Calculated properties

DFT (PBEsol) run on bismuth gallium aluminum oxide Bi2GaAlO6 (P-6m2) finished: mean atomic volume = 13.1 Å^3/atom
r2SCAN meta-GGA run on 2H-SiC finished: mean atomic volume = 10.3 Å^3/atom [measured: volume 10.34 Å³/atom (diffraction)]
DFT (PBEsol) run on beryllium mercury zinc telluride BeHgZn2Te4 (C2) finished: mean atomic volume = 27.9 Å^3/atom
DFT (PBE) run on Sn2GeSi (R3m) finished: mean atomic volume = 29.0 Å^3/atom